According to hybrid DFT (HSE06), Pr$_{2}$(C$_{2}$O$_{4}$)$_{3}$·6H$_{2}$O in P2$_{1}$/c (remark: 4f levels left out) has a computed band gap of 5.26 eV.
According to hybrid DFT (HSE06), NpK$_{3}$Si$_{2}$O$_{8}$ in C2/m has a computed band gap of 3.15 eV.
At the r2SCAN+rVV10 level, C8H15F3N4O4 in P21 shows a computed band gap of 5.33 eV.
At the hybrid DFT (HSE06) level, UAu$_{2}$K$_{2}$Te$_{4}$ in C2/m shows a computed band gap of 0.93 eV.
According to hybrid DFT (HSE06), Np$_{2}$Na$_{2}$RbO$_{7}$ in I4/mmm has a computed band gap of 3.01 eV.
At the DFT (r2SCAN) level, PdFeHf$_{4}$ in P4/mcc shows a computed band gap of 0.00 eV.
According to hybrid DFT (HSE06), Mg5Rh6Sn in Cmmm has a computed band gap of 0.00 eV.
At the hybrid DFT (HSE06) level, AuSc$_{3}$C$_{2}$ in P6$_{3}$/mmc shows a computed band gap of 0.24 eV.
According to DFT (r2SCAN), Ba$_{2}$RbTeO$_{6}$ in P2$_{1}$/c has a computed band gap of 0.00 eV.
At the r2SCAN+rVV10 level, In$_{3}$ScHo$_{2}$Te$_{6}$ in C2/m (remark: 4f levels left out) shows a computed band gap of 0.00 eV.
At the hybrid DFT (HSE06) level, MnPO$_{4}$F in P-1 shows a computed band gap of 1.92 eV.
At the hybrid DFT (HSE06) level, LaZnB5O10 in P21/c shows a computed band gap of 7.18 eV.
According to r2SCAN+U+rVV10, SnMnK$_{2}$Cl$_{6}$ in P-1 has a computed band gap of 3.18 eV.
According to hybrid DFT (HSE06), ScLaO$_{3}$ in I4/mcm has a computed band gap of 4.69 eV. When ScLaO3 (Pnma) is measured, the band gap is 6.0 eV (onset of optical conductivity).
According to hybrid DFT (HSE06), Hg$_{3}$Cs$_{2}$Se$_{4}$ in Ibam has a computed band gap of 2.26 eV. Measurements on it find a band gap of 2.6 eV.
At the DFT (r2SCAN) level, EuLi$_{2}$GeSe$_{3}$S in Cm shows a computed band gap of 0.23 eV.
According to DFT (r2SCAN), Pt3Ge in Imma has a computed band gap of 0.00 eV.
At the DFT (r2SCAN) level, Zn$_{16}$NiY$_{2}$ in R3m shows a computed band gap of 0.00 eV.
At the DFT (r2SCAN) level, AlFe$_{6}$Ge in P4/mmm shows a computed band gap of 0.00 eV.
According to hybrid DFT (HSE06), PaOCl$_{2}$ in Pbam has a computed band gap of 2.49 eV.
According to hybrid DFT (HSE06), LaY2ScS4 in P2/m has a computed band gap of 0.00 eV.
According to DFT (r2SCAN), GaIr$_{2}$ in P2/m has a computed band gap of 0.00 eV.
According to hybrid DFT (HSE06), Na3Lu(CO3)3 in Ama2 has a computed band gap of 6.93 eV.
At the hybrid DFT (HSE06) level, alpha-NaFeO2-type HfSrN$_{2}$ shows a computed band gap of 1.19 eV.